Simulation summary

| Crystal | Symmetry | System | Method | Remark | Result | experiment |
|---|---|---|---|---|---|---|
| TiV2O4 | P-1 | - | r2SCAN+U+rVV10 | - | maximum on-site magnetic moment 1.75 μ_B; magnetization 0.00 T; magnetic energy difference ΔE = E_other − EFM (lowest-energy other order) -73 meV per magnetic atom | - |
| LaMn2Si2 | I4/mmm | - | r2SCAN | - | maximum on-site magnetic moment 3.54 μ_B; magnetization 0.00 T; spin polarization ratio at the Fermi energy (absolute value) 0.00 %; magnetic energy difference ΔE = E_other − EFM (lowest-energy other order) -127 meV per magnetic atom | ordered moment 2.74 μB (for Mn, 4.2 K, neutron powder diffraction), net moment 0.688 μB/atom (give or take 0.08, the ferromagnetic component of a canted order, at 3 K, by neutron diffraction, on a powder) |
| double perovskite Ca2NiWO6 | - | - | r2SCAN+U | - | maximum on-site magnetic moment 1.71 μ_B; magnetization 0.00 T; magnetic energy difference ΔE = E_other − EFM (lowest-energy other order) -10 meV per magnetic atom | ordered moment 1.94 μB (for Ni, at 10 K, by neutron diffraction, on a powder) |
| tetragonal Mg4ZnO5 (magnesium zinc oxide) | I4/m, No. 87 | - | G0W0 with the Bethe-Salpeter equation (from r2SCAN) | estimated for the indirect exciton, with the direct one at 6.52 eV | theoretical G0W0+BSE optical gap 5.86 eV | - |
| triclinic Al15Sn8TcO32 (aluminum tin technetium oxide) | P1, No. 1 | - | r2SCAN | - | formation energy per atom -2.56 eV/atom | - |
| Sr32HfV7N32 | P1 | - | r2SCAN | the magnetic order is undecided | magnetic moment per atom 0.01 μB per atom | - |
| orthorhombic GdMnAl4 intermetallic | Pmma, No. 51 | - | r2SCAN | - | formation energy per atom -0.36 eV/atom | - |
| monoclinic Sn3(P2O7)2 | P21/c, No. 14 | - | HSE06 | - | magnetic moment per atom 0.00 μB per atom | - |
| triclinic Li5Ni3Ti2O10 (lithium nickel titanium oxide) | P-1, No. 2 | - | r2SCAN+U | - | theoretical lowest direct bandgap 0.76 eV | - |
| Ba2Sc2O5 | Ima2 | - | HSE06 | - | theoretical lowest direct bandgap 4.19 eV | - |
| In24WSi23O72 | C2 | - | r2SCAN | the magnetic order is undecided | maximum on-site magnetic moment 0.81 μ_B; magnetization 0.01 T | - |
| cubic Zr3Cd3O (zirconium cadmium oxide) | Fd-3m, No. 227 | - | r2SCAN+rVV10 | - | compression modulus 124 GPa | - |
| cubic Ti3Al2O (titanium aluminum oxide) | P4132, No. 213 | - | r2SCAN | - | formation energy of the most stable exchange antisite pair 2.80 eV | - |
| Lu3PtAl3Ge2 | P-62m | - | r2SCAN | - | magnetic moment per atom 0.00 μB per atom | - |
| monoclinic As2Se3 | - | arsenic self-interstitial (As_i) | a hydrogen-like model (on r2SCAN+rVV10's band mass) | a hydrogen-like estimate | EC − ED (DD-RSH-CAM) 0.08 eV | - |
| tetragonal CuAlSiSe4 | I-4, No. 82 | - | r2SCAN+rVV10 | - | volume 22.8 Å³/atom | - |
| rock-salt HfN (1 0 0) | Fm-3m, No. 225 | - | RPBE | on (100), with the saddle 0.03 eV below the gas | activation barrier Ea for dissociating gaseous H2O on the surface, calculated with the RPBE functional 0.00 eV | - |
| orthorhombic Sc3Mg4Al intermetallic | Immm, No. 71 | (0 1 0) facet | r2SCAN | - | work function 3.67 eV | - |
| WRu3 | P63/mmc | (0001) surface | RPBE | - | RPBE-calculated hydrogen adsorption energy ΔE_H* -0.56 eV; adsorption energy of CO calculated with the RPBE functional -1.709 eV; difference in adsorption energy (H minus CO) calculated with the RPBE functional 1.15 eV | - |
| hexagonal Hf4CdC3 (hafnium cadmium carbide) | P63/mmc, No. 194 | - | r2SCAN | - | volume 15.0 Å³/atom | - |
| tetragonal Rh2HfSn intermetallic | I4/mmm, No. 139 | - | r2SCAN | - | elastic shear modulus 73 GPa; E-modulus 195 GPa | - |
| cubic perovskite RbPaO3 | - | - | r2SCAN (on a learned potential's structures, which DFT didn't relax again where its forces were small, with any size correction from that potential's own relaxations) | - | oxygen vacancy migration energy for three-dimensional diffusion 0.88 eV | - |
| cubic Mg2Si | - | - | r2SCAN | - | elastic shear modulus 51 GPa; E-modulus 119 GPa | shear modulus 47.6 GPa (single crystal, isotropic average of measured single-crystal elastic constants), Young's modulus 117 GPa |
| SrMgO2 | Pnma | - | HSE06 | - | formation energy per atom -2.68 eV/atom | - |
| Al | - | interstitial hydrogen (H_i) | r2SCAN | - | binding energy of a single interstitial H atom -0.81 eV; effective volume of one added hydrogen atom 2.7 Å^3; net spin moment change of the simulation cell after inserting one hydrogen atom 0.00 μ_B | - |
| Co23Rh24InAs24 | Pm | - | r2SCAN | - | elastic shear modulus 53 GPa; E-modulus 146 GPa | - |
| orthorhombic Fe5Al6 intermetallic | Immm, No. 71 | - | r2SCAN | - | volume 13.3 Å³/atom | - |
| ThNi3Si2 | C2/m | - | r2SCAN | - | theoretical band gap 0.00 eV | - |
| triclinic Na4FeO4 (sodium iron oxide) | P-1, No. 2 | - | HSE06 | - | theoretical lowest direct bandgap 2.51 eV | - |
| tetragonal Mo2N | - | - | r2SCAN+rVV10 | - | volume 11.9 Å³/atom | volume 11.76 Å³/atom (diffraction) |
| orthorhombic K2SbF5 | Cmcm, No. 63 | - | r2SCAN | - | theoretical band gap 5.29 eV | - |
| Cu2ZnGeTeS3 | P1 | - | r2SCAN+rVV10 | - | magnetic moment per atom 0.00 μB per atom | - |